Calculated properties

Q: What does r²SCAN give for tetragonal GaAl<sub>7</sub>Zn<sub>2</sub>Pd<sub>6</sub>Sr<sub>4</sub> in I-42m?
A: The average volume per atom is 20 A^3/atom.

Q: What does GGA-PBEsol give for monoclinic Mo<sub>3</sub>ZrC<sub>2</sub>N<sub>2</sub> in C2/m?
A: The average volume per atom is 11 A^3/atom.

Q: What does r²SCAN+rVV10 give for monoclinic Zr<sub>2</sub>Pt<sub>3</sub>Se<sub>10</sub> (zirconium platinum selenide) in C2/m?
A: The average volume per atom is 23 A^3/atom.

Q: What does GGA-PBEsol give for Zr2MoAu in P4/mmm?
A: The average volume per atom is 19 A^3/atom.

Task: estimate the MACE-MPA-0 (machine-learned potential) result for V6Ir3Rh in Amm2.
Answer: average volume per atom 14 A^3/atom

Task: estimate the r²SCAN result for monoclinic Hg<sub>8</sub>BeMgS<sub>4</sub>Se<sub>6</sub> in C2.
Answer: average volume per atom 26 A^3/atom

Task: estimate the r²SCAN result for hexagonal vanadium disilicide.
Answer: average volume per atom 13 A^3/atom
Experiment gives VSi2 (P6422) a volume of 12.82 Å³/atom (diffraction).

Q: What does HSE give for orthorhombic La<sub>4</sub>CoSb<sub>2</sub> (lanthanum cobalt antimonide) in Cmmm?
A: The average volume per atom is 30 A^3/atom.

Task: estimate the GGA-PBEsol result for monoclinic RuRhCr<sub>2</sub>P<sub>4</sub> (ruthenium rhodium chromium phosphide) in Pm (remark: not the ground state).
Answer: average volume per atom 13 A^3/atom

Task: estimate the PET-OMat-S (machine-learned potential) result for WCr5 in C2/m.
Answer: average volume per atom 12 A^3/atom

Task: estimate the MACE-MPA-0 (machine-learned potential) result for orthorhombic Pd<sub>2</sub>PtAgO<sub>6</sub> (palladium platinum silver oxide) in Cmmm.
Answer: average volume per atom 12 A^3/atom

Q: What does PET-OMAD-S (machine-learned potential) give for rhombohedral Y<sub>2</sub>GaTe (yttrium gallium telluride) in R-3m?
A: The average volume per atom is 26 A^3/atom.

Q: What does GGA-PBEsol give for orthorhombic Cs<sub>2</sub>MnSnTe<sub>4</sub> (cesium manganese tin telluride) in Fddd?
A: The average volume per atom is 39 A^3/atom.
In the lab, it shows a volume of 41.67 Å³/atom (diffraction).

Task: estimate the r²SCAN result for Y3ScO6 in R-3.
Answer: average volume per atom 14 A^3/atom

Q: What does GGA-PBEsol give for monoclinic Y<sub>2</sub>Pd<sub>2</sub>Cu<sub>3</sub> intermetallic in C2/m?
A: The average volume per atom is 17 A^3/atom.

Q: What does EAM (force field) give for Fe3Pt4Ni2 in C2/m?
A: The average volume per atom is 12 A^3/atom.

Q: What does HSE give for trigonal AlBaSiH in P3m1?
A: The average volume per atom is 21 A^3/atom.

Q: What does r²SCAN give for tetragonal Sc<sub>5</sub>GeS<sub>4</sub> in I4/m?
A: The average volume per atom is 18 A^3/atom.

Q: What does r²SCAN give for CsH2I in Pmmn?
A: The average volume per atom is 32 A^3/atom.

Task: estimate the WC result for triclinic ordered Hf<sub>0.75</sub>Zr<sub>0.25</sub>Se<sub>2</sub> in P1.
Answer: average volume per atom 22 A^3/atom

Task: estimate the PET-MAD-S 1.6 (machine-learned potential) result for monoclinic Ga<sub>4</sub>Al<sub>2</sub>NP<sub>3</sub>As<sub>2</sub> in Pm.
Answer: average volume per atom 19 A^3/atom

Q: What does r²SCAN give for tetragonal KYTe<sub>4</sub> (potassium yttrium telluride) in P4/nbm?
A: The average volume per atom is 34 A^3/atom.

Q: What does MS1 give for zircon-type yttrium orthovanadate?
A: The average volume per atom is 14 A^3/atom.
In experiments on it, the volume is 13.28 Å³/atom (diffraction).

Task: estimate the GGA-PBEsol result for MnP-type nickel germanide.
Answer: average volume per atom 13 A^3/atom
As measured, it has a volume of 13.40 Å³/atom (diffraction).